Calculated properties

Formula; Symmetry; Case; observed; Theory; Remark; Result
SnMgK2S4; #121; on the lattice of K2MgGeS4; -; r2SCAN meta-GGA; -; "frequency of the lowest Γ-point optical mode (negative values denote imaginary frequencies) 94.22 1/cm; orientationally averaged electronic relative permittivity ε_r,∞ 4.261; directionally averaged long-wavelength refractive index 2.064; linear birefringence (e-ray index minus o-ray index) 0.135"
B8 BaO; -; +1% biaxial strain in the (10-10) plane; unstrained BaO (Fm-3m): thermal conductivity 2.3 W/(m K) (300 K), thermal conductivity 3 W/(m K) (300 K, experimental value quoted from Landolt-Börnstein); r2SCAN meta-GGA; -; "frequency of the lowest Γ-point optical mode (negative values denote imaginary frequencies) 76.68 1/cm; lattice thermal conductivity at room temperature, averaged over x, y and z 3.997 W/mK; lattice contribution to the thermal conductivity normal to the c axis at room temperature 3.804 W/mK; c-axis component of the lattice thermal conductivity tensor at room temperature 4.384 W/mK; direction-averaged lattice contribution to the thermal conductivity at room temperature with every element isotopically pure 4.006 W/mK"
La5YAu4Li2; I4mm; -; -; DFT (PBEsol); -; frequency of the lowest Γ-point optical mode (negative values denote imaginary frequencies) 19.59 1/cm
BeCuGaSe3; Cm; -; -; HSE06 hybrid DFT; -; frequency of the lowest Γ-point optical mode (negative values denote imaginary frequencies) 69.63 1/cm
CuSi; Immm; -; -; r2SCAN meta-GGA; -; frequency of the lowest Γ-point optical mode (negative values denote imaginary frequencies) 87.04 1/cm
TaGa2Al3; P-4m2; on the lattice of HfGa2Al3; -; HISS; -; frequency of the lowest Γ-point optical mode (negative values denote imaginary frequencies) 99.07 1/cm
CuTi4Sc; #123; -; -; PET-MAD-S 1.6 (machine-learned potential); doubtful: it relaxed to a cell whose proportions differ from the given one's by over 8%; frequency of the lowest Γ-point optical mode (negative values denote imaginary frequencies) 103.9 1/cm
PtNa2I6; #148; +3% uniaxial strain along [11-20]; -; rVV10; -; frequency of the lowest Γ-point optical mode (negative values denote imaginary frequencies) 36.79 1/cm
Cu2Al3; #139; at 4 GPa; -; DFT (PBEsol); -; frequency of the lowest Γ-point optical mode (negative values denote imaginary frequencies) 103.6 1/cm
LaSr2NaSe4; #10; -; -; DFT (PBEsol); -; "frequency of the lowest Γ-point optical mode (negative values denote imaginary frequencies) 60.99 1/cm; orientationally averaged electronic relative permittivity ε_r,∞ 5.878; directionally averaged long-wavelength refractive index 2.425"
Si; #206; at 6 GPa; -; DFT (PBEsol); -; frequency of the lowest Γ-point optical mode (negative values denote imaginary frequencies) 125.8 1/cm
LaAgCdSb2; P3m1; at 2 GPa; -; DFT (PBEsol); -; frequency of the lowest Γ-point optical mode (negative values denote imaginary frequencies) 44.95 1/cm
In2Ga3N4Sb; R3m; -; -; PET-MAD-S 1.6 (machine-learned potential); -; frequency of the lowest Γ-point optical mode (negative values denote imaginary frequencies) 31.25 1/cm
SnBaF6; #225; +1.6% biaxial strain in the (001) plane, other dimensions held; -; r2SCAN meta-GGA; -; "frequency of the lowest Γ-point optical mode (negative values denote imaginary frequencies) 38.05 1/cm; orientationally averaged electronic relative permittivity ε_r,∞ 1.772; directionally averaged long-wavelength refractive index 1.331; linear birefringence (e-ray index minus o-ray index) 0.003"
AlIn2NAs2; #119; -; -; DFT (PBEsol); -; frequency of the lowest Γ-point optical mode (negative values denote imaginary frequencies) 59.49 1/cm
moncheite (PtTe2); -; -0.5% uniaxial strain along [11-20]; -; DFT (PBEsol); -; frequency of the lowest Γ-point optical mode (negative values denote imaginary frequencies) 104.9 1/cm
SnInMg2Sr; #107; +5.4% shear strain between [110] and [001]; -; HSE06 hybrid DFT; -; frequency of the lowest Γ-point optical mode (negative values denote imaginary frequencies) 72.21 1/cm
SiGeCl4; #31; +3% biaxial strain in the (100) plane, other dimensions held; -; rVV10; -; frequency of the lowest Γ-point optical mode (negative values denote imaginary frequencies) 11.02 1/cm
CuAgPt; #156; -; -; DFT (PBEsol); -; "frequency of the lowest Γ-point optical mode (negative values denote imaginary frequencies) 67.27 1/cm; phonon-limited basal-plane resistivity at room temperature 3.274 μΩ cm; 300 K lattice-scattering resistivity along c 3.921 μΩ cm; electron-phonon mass enhancement parameter λ 0.157; electron mean free path λ (300 K) 28.35 nm"
chalcopyrite InLiSe2; -; -; InLiSe2 (Pna21): refractive index 2.5228 (single crystal, at 500 nm, least principal value, as-grown crystal, n_X); r²SCAN+D3(BJ)-ATM; -; "frequency of the lowest Γ-point optical mode (negative values denote imaginary frequencies) 63.91 1/cm; orientationally averaged electronic relative permittivity ε_r,∞ 5.364; directionally averaged long-wavelength refractive index 2.316; linear birefringence (e-ray index minus o-ray index) 0.071"
zincblende MgSe; #216; +1.5% biaxial strain in the (111) plane; -; PBEsol+D3; -; frequency of the lowest Γ-point optical mode (negative values denote imaginary frequencies) 279.2 1/cm
Ga4SbPBi2; #82; -; -; r2SCAN meta-GGA; -; frequency of the lowest Γ-point optical mode (negative values denote imaginary frequencies) 48.58 1/cm
GaZnY; #186; at 12 GPa; -; DFT (PBEsol); -; frequency of the lowest Γ-point optical mode (negative values denote imaginary frequencies) 135.5 1/cm
Ca4RbKCs2Sb4; #107; -; -; DFT (PBEsol); -; "frequency of the lowest Γ-point optical mode (negative values denote imaginary frequencies) 37.20 1/cm; orientationally averaged electronic relative permittivity ε_r,∞ 6.339; directionally averaged long-wavelength refractive index 2.518"